{"compound": "Hg10GeTcTe4S8", "space_group": "P1", "method": "r2SCAN+rVV10", "magnetization M [μB per atom]": 0.00}
{"compound": "CsCaNdTe3", "space_group": "Pmmn", "method": "HSE06 hybrid DFT", "remark": "4f levels left out", "calculated electronic band gap [eV]": 1.85}
{"compound": "AgGaOS", "space_group": "P2_1/c", "method": "r2SCAN meta-GGA", "E_form [eV/atom]": -1.01}
{"compound": "Al2SbAs", "space_group": "P-4m2", "method": "r2SCAN+rVV10", "E_form [eV/atom]": -0.39}
{"compound": "In2Ga4O9", "space_group": "P-3c1", "method": "HSE06 hybrid DFT", "calculated electronic band gap [eV]": 3.68}
{"compound": "2H-copper aluminum oxide", "space_group": "P6_3/mmc", "method": "r2SCAN+U", "bulk elastic modulus [GPa]": 185, "expt.": "CuAlO2 (R-3m): bulk modulus 200 GPa (high-pressure X-ray diffraction)"}
{"compound": "Mn10Zn2C5", "space_group": "C2/m", "system": "(100) surface", "method": "r2SCAN meta-GGA", "surface energy σ [J/m^2]": 1.68}
{"compound": "RuB", "space_group": "Pmma", "method": "r2SCAN meta-GGA", "atomic volume [Å³/atom]": 10.2}
{"compound": "LiTcP", "space_group": "P4/nmm", "method": "r2SCAN meta-GGA", "atomic volume [Å³/atom]": 15.4}
{"compound": "(1 1 0)-oriented pyrochlore terbium pyrogermanate surface", "method": "r2SCAN meta-GGA", "remark": "may be polar", "surface energy σ [J/m^2]": 1.64}
{"compound": "Ti5S2", "space_group": "I4/mmm", "method": "HSE06 hybrid DFT", "calculated electronic band gap [eV]": 0.00}
{"compound": "(10-10)-oriented Cs2PtGe3 surface", "space_group": "P-62m", "method": "r2SCAN+rVV10", "surface energy σ [J/m^2]": 0.31}
{"compound": "RhV3S4", "space_group": "C2/m", "method": "r2SCAN meta-GGA", "atomic volume [Å³/atom]": 15.5}
{"compound": "(1 0 0)-oriented MgTi2O2(AsO4)2 surface", "space_group": "P2_1/c", "system": "against: Si", "method": "HSE06, as a correction to r2SCAN+rVV10", "HSE06-calculated ionization energy (IE) [eV]": 9.52, "depth of the HSE06 conduction band minimum below the vacuum level [eV]": 4.40}
{"compound": "Ca3MgZrO6", "space_group": "R-3c", "method": "r2SCAN meta-GGA", "magnetization M [μB per atom]": 0.00}
{"compound": "Ti4P3", "space_group": "I-43d", "method": "r2SCAN meta-GGA", "theoretical density [g cm⁻³]": 4.64, "decomposition energy ΔEd (compound minus competing phases) [meV atom⁻¹]": 39, "crystal binding energy relative to isolated atoms [eV/atom]": 5.37, "D(EF) [per eV per atom]": 0.62, "expt.": "density 4.615 g/cm³ (X-ray)"}
{"compound": "KNbW6S14", "space_group": "P-6", "method": "r2SCAN+rVV10", "theoretical density [g cm⁻³]": 5.58, "decomposition energy ΔEd (compound minus competing phases) [meV atom⁻¹]": -1, "crystal binding energy relative to isolated atoms [eV/atom]": 5.61}
{"compound": "Ga2Si2O7", "space_group": "C2/c", "system": "hydrogen interstitial", "method": "r2SCAN, against HSE06's band edges", "depth of the donor charge transition level from the CBM [eV]": 1.17, "acceptor energy level EA measured from the top of the valence band [eV]": 4.80, "depth of the defect's deepest level from the nearer band edge [eV]": 1.17, "H⁺ interstitial formation energy at the top of the valence band (chemical potential from H2 gas) [eV]": -2.43}
{"compound": "Sr2ZnO3", "space_group": "Immm", "method": "r2SCAN+U", "E_form [eV/atom]": -2.52}
{"compound": "SrTeO3 (strontium tellurite)", "space_group": "P2_1/c", "method": "r2SCAN meta-GGA", "E_form [eV/atom]": -2.11}
{"compound": "trirutile zinc tantalate", "method": "r2SCAN meta-GGA", "G [GPa]": 91, "Young's modulus (Y) [GPa]": 237}
{"compound": "VCr2", "space_group": "I4/mmm", "method": "r2SCAN meta-GGA", "magnetization M [μB per atom]": 0.00}
{"compound": "MgNiCuSn", "space_group": "F-43m", "method": "HSE06 hybrid DFT", "magnetization M [μB per atom]": 0.00}
{"compound": "Zr9S2", "space_group": "I4_1/amd", "method": "r2SCAN meta-GGA", "theoretical density [g cm⁻³]": 6.35, "decomposition energy ΔEd (compound minus competing phases) [meV atom⁻¹]": -6, "crystal binding energy relative to isolated atoms [eV/atom]": 5.88, "D(EF) [per eV per atom]": 0.93}